First-principles data

Ag1 Cr1 F6 Rb2 (Fm3̄m), -2% uniaxial strain along [110] by SevenNet-0 (machine-learned potential) → cell volume per atom 17.0 Å³ per atom
Ag2InGaTe4 (Aem2) by GGA-PBE → D_calc 5.636 g cm⁻³, mean nearest-neighbour distance 2.726 Å, unit cell dimension a 9.117 Å, unit-cell parameter b 9.140 Å, unit cell dimension c 12.88 Å
Hf1 Si1 (Pm3̄m) by optB88-vdW (remark: doubtful: it includes the strain energy of another functional's geometry) → relative total energy (Pnma phase taken as zero) 551.3 meV/atom
TiSO5 (Pnma), +2% uniaxial strain along [010] by CHGNet 0.3.0 (machine-learned potential) → strain energy 1.754 meV/atom, uniaxial stress (tension positive) 2.177 GPa
Pb2 S3 Se3 Sn4 (P2/m), +0.8% biaxial strain in the (001) plane by GGA-PBE → computed energy band gap 0.00 eV
Li1 Na1 O1 (P4/nmm), -2.4% biaxial strain in the (001) plane, other dimensions held by PBE+D3(BJ) → computed energy band gap 3.85 eV
NbS2 (P63/mmc) by PBE+D3(BJ) → D_calc 4.805 g cm⁻³, mean nearest-neighbour distance 2.464 Å, unit cell dimension a 3.300 Å, unit cell dimension c 11.51 Å, mean distance between the sulfur site and the 3 closest atoms 2.464 Å; vs experiment: density 4.41 g/cm³ (hexagonal), a = 3.33, c = 11.95 Å (X-ray diffraction)
Cl6 Cs4 Zn1 (Im3̄m), at 4.5 GPa by PET-MAD-S 1.6 (machine-learned potential) → cell volume per atom 33.7 Å³ per atom
C2 Nb3 W1 (Cm), +1% uniaxial strain along [001], other dimensions held by GGA-PBEsol → computed energy band gap 0.00 eV
Co1 Na1 O4 Ta1 (P4₃22) by PBE+U → maximum spin magnetic moment on a single atom 2.720 Bohr magnetons
Mn1 Sb2 Si1 (P3m1), +3% biaxial strain in the (0001) plane by LDA → computed energy band gap 0.00 eV
Au1 Cu1 Sn2 (Pnnm), -1.5% biaxial strain in the (100) plane by PET-OMat-S (machine-learned potential) → strain energy 3.772 meV/atom, average in-plane stress (tensile positive) -1.960 GPa